First-principles data

tetragonal PbTe2 (I4/mcm)
functional: N12
min. optical phonon freq. at Γ (imag. as negative): -35.52 cm^-1

KTaO3 (R-3)
functional: DFT-HSE06
formation energy per atom: -2.73 eV/atom
observed: KTaO3 (perovskite, Pm-3m): formation enthalpy = -2.919 eV/atom (powder, calorimetry)

L12 CoPd3
functional: DFT-r2SCAN
remark: doubtful
mass density: 11.03 g/cm³
average nearest-neighbor distance ⟨dNN⟩: 2.721 Å

tetragonal Ti2Rh2AsP (P-4m2), lattice fixed to that of Zr2Rh2AsP
functional: DFT-HSE06
calculated lowest direct band-gap energy E_dir: 1.570 eV

tetragonal InGaAl2P4 (I-4)
functional: DFT-PBEsol
min. optical phonon freq. at Γ (imag. as negative): 91.74 cm^-1
average κL at 300 K: 26.21 W/m-K
κph(300 K) perpendicular to the c axis: 26.89 W/m-K
c-axis lattice thermal conductivity at 300 K: 24.85 W/m-K
average κL at 300 K (isotopically pure): 26.42 W/m-K

α-Ga2O3, ε_biax = -3.6% in the (10-10) plane, all other strains zero
functional: DFT-r2SCAN
strain energy per atom: 45.37 meV per atom
average in-plane normal stress (+ tensile, − compressive): -22.68 GPa

orthorhombic CdBe3S3Se (Pmm2), +3% strain along the [100] axis, no transverse cell relaxation
functional: DFT-r2SCAN
strain energy per atom: 6.956 meV per atom
uniaxial stress (+ tensile, − compressive): 4.123 GPa

trigonal ZrTa5C6 (P-3m1)
functional: DFT-PBEsol
electronic density of states near the Fermi level (within about 0.4 eV): 0.297 states/eV per atom
shear modulus (VRH average): 217.1 GPa
E_VRH: 532.8 GPa
elastic stiffness constant C11: 598.0 GPa
elastic stiffness constant C12: 167.1 GPa
elastic stiffness constant C13: 208.6 GPa

orthorhombic Y2ZrO5 (Cmc21), lattice fixed to that of Bi2ZrO5
functional: r2SCAN+D3(BJ)
calculated lowest direct band-gap energy E_dir: 3.849 eV

trigonal Cs2Y2S3Te (P3m1)
functional: DFT-HSE06
calculated energy band gap: 1.70 eV

PtB3 (P-6m2)
functional: MS-B86bl
calculated energy band gap: 0.00 eV

K2AgSb (Cmcm)
functional: B3PW91
calculated lowest direct band-gap energy E_dir: 2.395 eV

monoclinic TiTe3 (P21/m)
functional: r2SCAN+D3(BJ)-ATM
volume: 27.2 Å3/atom

MgS (P42/mnm)
functional: PET-OMat-S (machine-learned potential)
volume: 24.1 Å3/atom
observed: MgS (Fm-3m): volume = 17.61 Å³/atom (diffraction)

cubic VRu3 (Pm-3m)
functional: MACE-MPA-0 (machine-learned potential)
bulk modulus: 262 GPa

orthorhombic VWS4 (Amm2)
functional: rVV10
electronic density of states near the Fermi level (within about 0.2 eV): 0.281 states/eV per atom
spin polarisation near the Fermi level: -60.34 %
largest local magnetic moment (spin contribution): 0.773 Bohr magnetons

Sc4TiO8 (C2/m), -1.5% biaxial strain in the (010) plane
functional: MACE-MPA-0 (machine-learned potential)
volume: 12.3 Å3/atom

InTaSe4 (P2/c), -1% uniaxial strain along [100]
functional: PET-OMat-S (machine-learned potential)
volume: 25.4 Å3/atom

cubic LaScAl2 (Fm-3m)
functional: PET-OMAD-S (machine-learned potential)
shear modulus (VRH average): 24.67 GPa
E_VRH: 65.36 GPa
elastic stiffness constant C11: 70.60 GPa
elastic stiffness constant C12: 58.01 GPa
elastic stiffness constant C44: 55.60 GPa
ν_VRH: 0.325

cubic LiCa4P3N6 (Im-3m)
functional: SevenNet-0 (machine-learned potential)
remark: without LO-TO splitting
ω_max(Γ): 1156 cm^-1

rhombohedral CdZn4S4Se (R3m)
functional: DFT-PBEsol
remark: doubtful
static dielectric constant: 9.7

TiSi4TaC6 (P3m1)
functional: DFT-r2SCAN
volume: 11.4 Å3/atom

tetragonal KMg4Sb3 (P4/mmm)
functional: DFT-HSE06
remark: without LO-TO splitting
ω_max(Γ): 279 cm^-1

HfPtAuCu (I-4m2)
functional: DFT-r2SCAN
volume: 16.0 Å3/atom

cubic ordered RuGa0.5Al0.5 (Fm-3m)
functional: DFT (LDA)
volume: 13.0 Å3/atom

tetragonal Li2HgBr4 (P-42m)
functional: DFT-r2SCAN
volume: 29.2 Å3/atom

orthorhombic TiCoMo (Imma)
functional: DFT-HSE06
remark: without LO-TO splitting
ω_max(Γ): 356 cm^-1

monoclinic BaLaNO (Cm)
functional: RS-DDH
calculated energy band gap: 2.16 eV

orthorhombic AlInSbBi (Pmm2)
functional: PET-OMat-S (machine-learned potential)
max. Γ phonon freq. (computed cell): 280.2 cm^-1
mixing enthalpy with respect to P-4m2 In2SbBi and P-4m2 Al2SbBi: 11.81 meV per atom

triclinic ZrW3O8 (P1)
functional: PET-MAD-S 1.6 (machine-learned potential)
shear modulus (VRH average): 115.1 GPa
E_VRH: 296.3 GPa
max. Γ phonon freq. (computed cell): 732.2 cm^-1
ν_VRH: 0.287
speed of sound (longitudinal, polycrystalline): 6.180 km s⁻¹
shear sound speed (polycrystalline): 3.376 km s⁻¹

monoclinic In6Al2Sb5As3 (Cm)
functional: DFT-r2SCAN
remark: without LO-TO splitting
ω_max(Γ): 333 cm^-1

Hf4Zr2TiCrN4 (Imm2)
functional: DFT-r2SCAN
remark: doubtful: the cell and its end members may not have kept one structure
mixing enthalpy with respect to Amm2 Hf2ZrTiN2 and Amm2 Hf2ZrCrN2: 8.646 meV per atom